First-principles data

When cubic strontium tin oxide (Pm-3m, no. 221) is calculated with r2SCAN, the a is 4.067 Å, the density is 6.278 g/cm³, the average nearest-neighbor distance ⟨dNN⟩ is 2.202 Å and the mean separation ⟨d⟩ between strontium and its 12 closest neighbors is 2.876 Å. In the lab, SrSnO3 (orthorhombic, Pnma) shows a density of 6.56 g/cm³ (powder, X-ray density). When the Zr-Co-Bi compound ZrCoBi (F-43m, no. 216) is calculated with PBE, the a is 6.224 Å. As measured, it has a = 6.174 Å (polycrystal, X-ray diffraction). We ran PBEsol on Zn substituting for Co in CoNiSi4 (P4/mmm) (1 in 4) and found that its a is 3.817 Å, its unit-cell parameter c is 5.402 Å, its avg. dopant–NN distance (8 neighbors) is 2.446 Å and its ΔV_atom/V_atom is 3.700 %. We ran PBEsol on a (100) film of AlCu (about 11 Å thick) and found that its a is 3.639 Å, its b-axis lattice constant is 7.651 Å, its average nearest-neighbor distance ⟨dNN⟩ is 2.543 Å and its separation of the outermost nuclei along the surface normal is 9.848 Å. When CdAgPO4 (Cmcm, no. 63) is calculated with PBEsol, the a is 5.567 Å, the b-axis lattice constant is 9.044 Å, the unit-cell parameter c is 6.876 Å, the density is 6.049 g/cm³, the average nearest-neighbor distance ⟨dNN⟩ is 1.757 Å and the mean separation ⟨d⟩ between phosphorus and its 4 closest neighbors is 1.558 Å. We ran PBEsol on titanium molybdenum nitride (TiMoN) (I41md, no. 109) and found that its a is 4.186 Å, its unit-cell parameter c is 8.079 Å, its density is 7.405 g/cm³, its average nearest-neighbor distance ⟨dNN⟩ is 2.036 Å and its minimum nearest-neighbour distance is 2.028 Å. When orthorhombic lanthanum scandium oxide (Pnma, no. 62) is calculated with PBEsol, the a is 5.773 Å, the b-axis lattice constant is 8.047 Å, the unit-cell parameter c is 5.642 Å, the density is 5.875 g/cm³, the average nearest-neighbor distance ⟨dNN⟩ is 2.147 Å and the minimum nearest-neighbour distance is 2.089 Å. In experiments on LaScO3 (Pnma), a = 5.794, b = 8.095, c = 5.678 Å (295 K, on the paper's own axes) and the density is 5.786 g/cm³ (perovskite, from unit-cell volume). When L10 NiPt (P4/mmm, no. 123) is calculated with PBE, the a is 2.721 Å, the unit-cell parameter c is 3.623 Å, the density is 15.70 g/cm³, the average nearest-neighbor distance ⟨dNN⟩ is 2.643 Å and the minimum nearest-neighbour distance is 2.643 Å. When the Sc-Ta-Mo compound ScTaMo4 (F-43m, no. 216) is calculated with PBE, the a is 7.501 Å. We ran r2SCAN on In2Al3Sb2As3 (Cm, no. 8) and found that its a is 7.390 Å, its b-axis lattice constant is 4.267 Å and its unit-cell parameter c is 17.65 Å. When the point defect Ag_Cd in Cd2AsP3 (C2, no. 5) (1/8 substitution) is calculated with PBEsol, the a is 8.945 Å, the b-axis lattice constant is 7.617 Å, the unit-cell parameter c is 4.473 Å, the avg. dopant–NN distance (4 neighbors) is 2.547 Å and the ΔV_atom/V_atom is -1.009 %. When elemental magnesium (Cmcm, no. 63) is calculated with PBE, the a is 3.202 Å, the b-axis lattice constant is 5.516 Å, the unit-cell parameter c is 5.181 Å, the density is 1.764 g/cm³, the average nearest-neighbor distance ⟨dNN⟩ is 3.179 Å and the mean separation ⟨d⟩ between magnesium and its 12 closest neighbors is 3.186 Å. Experimentally, Mg (hex, P63/mmc) has a density of 1.74 g/cm³.